First-principles data

Crystal; Space group; System; experiment; Functional; Remark; Result
TiAu2; I4/mmm, #139; +1.2% biaxial strain in the (100) plane; -; DFT (PBEsol); -; lowest Γ-point phonon frequency excluding acoustic modes (imaginary reported as negative) 117.5 cm⁻¹
Al3GaTe4; Pm-3m; -; -; DFT (PBEsol); -; K0 61 GPa
CsPd2H; Fd-3m, #227; -; -; DFT (LDA); -; ΔHf -0.21 eV per atom
BaWF6; Fm-3m; +2% uniaxial strain along [001]; -; DFT (r2SCAN); doubtful: the average over energy may be far from the value at the Fermi level itself, and can even change the other way; DOS near EF (about ±0.2 eV) 1.972 states/eV per atom
VS; P-6m2; -; -; DFT (PBEsol); without LO-TO splitting; highest optical phonon frequency at Γ 423 cm⁻¹
zinc blende ZnS; -; -; volume = 19.09 Å³/atom (diffraction); DFT (r2SCAN); -; average volume per atom 19.5 Å^3/atom
GaBF4; I-42m; -; -; DFT (r2SCAN); -; calculated lowest direct band-gap energy E_dir 5.381 eV
Na2Ca2SbBi; P4mm, #99; -; -; HISS+SOC; -; calculated lowest direct band-gap energy E_dir 1.287 eV
Ba2MgB2S6; C2/m, #12; -; -; WC; -; average volume per atom 21.9 Å^3/atom
LaY2F3At6; Cm, #8; -; -; rVV10; -; K0 30 GPa
gamma-silicon nitride; -; +1.5% uniaxial strain along [111]; unstrained Si3N4 (γ, spinel, Fd-3m): band gap = 5.05 eV; DD-r2SCANH; -; calculated band gap 5.26 eV
Hf4O2AsTe; P-6m2, #187; -; -; HSEsol; -; average volume per atom 15.9 Å^3/atom
TaVAu6; Cmmm, #65; -; -; DFT (LDA); -; ΔHf 0.02 eV per atom
CsRbTl2Hg2S4; P2, #3; +1% biaxial strain in the (001) plane; -; DFT (PBEsol); -; "strain energy per atom 0.325 meV atom⁻¹; average in-plane stress (σxx + σyy)/2 (tensile > 0) 0.153 GPa"
ZrCu3NiGa; R3m, #160; -; -; hybrid DFT (HSE06); -; ΔHf -0.25 eV per atom
Sc2CoPt3Ag2; Fmmm, #69; -; -; DFT (LDA); doubtful: it includes the strain energy of another functional's geometry; mixing energy relative to ScPt2Ag and ScCo2Ag in the P4/mmm structure 4.314 meV atom⁻¹